Computed values

- Ni₅PdPtFe in P4/mmm, tetragonal: r²SCAN lattice parameter along the a axis 3.696 angstrom, lattice parameter c 7.001 angstrom, density ρ 11.30 g/cm³, mean nearest-neighbor separation 2.499 angstrom
- MnKSe₂ in I4̄m2, tetragonal: optB88-vdW mean atomic volume 26.2 Å³ per atom
- TaScP in P4/nmm, tetragonal: HSE density of states within about 0.2 eV of the Fermi energy 0.318 states/eV per atom
- double perovskite ScBa₂SbO₆: GAM computed bandgap 3.25 eV [expt.: band gap 4.2 eV (powder, diffuse reflectance)]
- Li2TlAsS4 in I-42m: optB86b-vdW (remark: doubtful: it includes the strain energy of another functional's geometry) formation energy per atom -0.75 eV/atom
- B₄AlPSb₄ in R3m, rhombohedral: r²SCAN frequency of the lowest Γ-point optical mode (negative values denote imaginary frequencies) 44.66 cm-1
- Zn₄Pb₂S₅Se in R3m, rhombohedral: r²SCAN directionally averaged hole effective mass (harmonic mean) 0.529 m0
- Mo₄TeSSe₆ in Cm, monoclinic: r2SCAN+D3(BJ) density ρ 6.789 g/cm³, mean nearest-neighbor separation 2.509 angstrom, lattice parameter along the a axis 26.78 angstrom, b 3.312 angstrom, lattice parameter c 5.728 angstrom, angle β between the conventional lattice vectors a and c 101.7 deg
- lithium selenoindate (LiInSe₂) in I4̄2d, tetragonal, keeping the LiGaSe₂ lattice: GW (G0W0 from r2SCAN) computed smallest direct gap 3.207 eV [expt.: unstrained LiInSe2 (orthorhombic, Pna21): band gap 2.86 eV (direct)]
- GaBr₂I in P1̄, triclinic, under 6 GPa pressure: HSE06+D3 (remark: without LO-TO splitting) ω_max(Γ) 329 cm-1
- Ta2Os in P-3m1: r²SCAN mean atomic volume 16.4 Å³ per atom
- YLaGeSe in R3m, rhombohedral: GGA-PBEsol Debye temperature from elastic wave velocities 273.7 K
- Ir₂MoZr₃ in Cmmm, orthorhombic: GGA-PBEsol mean atomic volume 17.5 Å³ per atom
- SnSTe in P6₃mc, hexagonal: DFT-LDA mean atomic volume 24.7 Å³ per atom
- In₂AuPt in P3̄m1, trigonal: GGA-PBEsol formation energy per atom -0.37 eV/atom
- H4CrO2Br2 in C2/m: GGA-PBEsol computed bandgap 0.58 eV
- InSc₂Al in P4/mmm, tetragonal: DFT-LDA (remark: doubtful: it includes the strain energy of another functional's geometry) formation energy per atom -0.48 eV/atom
- CoCu8 in I4/mmm, on the lattice of CoNi8: r2SCAN+rVV10 density of states within about 0.2 eV of the Fermi energy 0.320 states/eV per atom, spin polarization ratio near the Fermi energy -11.61 %, highest spin magnetic moment among all atomic sites 1.726 μ_B
- SnGe₄Se₂Te₃ in Cm, monoclinic: GGA-PBEsol frequency of the lowest Γ-point optical mode (negative values denote imaginary frequencies) 45.06 cm-1
- PdRuTi₄ in P4/mmm, tetragonal: r²SCAN density of states within about 0.4 eV of the Fermi energy 0.735 states/eV per atom
- ZnMgSSe in P4̄m2, tetragonal: LDA+SOC computed bandgap 1.79 eV
- B₄PAsSb₂ in R3m, rhombohedral, ε_[112̄0] = +1%, uniaxial: DFT-LDA strain energy 1.156 meV per atom, uniaxial tensile stress (negative in compression) 2.495 GPa
- InAlZr₂ in I4/mmm, tetragonal: DFT-LDA mean atomic volume 19.6 Å³ per atom
- Ga₂IrSc in Cmcm, orthorhombic, under 3 GPa pressure: HISS density of states within about 0.2 eV of the Fermi energy 0.429 states/eV per atom